Simulation summary

* Mg3BN3 [P63/mmc], +0.75% biaxial strain in the (0001) plane: r2SCAN+rVV10 V/N 12.4 Å³/atom [measured: unstrained Mg3BN3 (P63/mmc): volume 12.46 Å³/atom (diffraction)]
* Cd2Zn3SeTe4 [R3m]: r2SCAN V/N 29.9 Å³/atom
* cadmium diarsenide [I4122], (110)-plane biaxial strain: -3%: PET-OMat-S (machine-learned potential) V/N 25.6 Å³/atom
* HfZrSnC [P-3m1]: vdW-DF-cx V/N 17.5 Å³/atom
* LiGaTe2 [P3m1]: r2SCAN+rVV10 V/N 26.6 Å³/atom
* ScRh3 [Pm-3m]: r2SCAN+SOC V/N 14.9 Å³/atom [measured: volume 14.81 Å³/atom (diffraction)]
* Zr4PdZn [P4/mmm]: PBEsol V/N 19.5 Å³/atom
* TaTi2SiC4 [P3m1], under uniaxial strain of -1.6% in the [0001] direction: PBEsol V/N 12.4 Å³/atom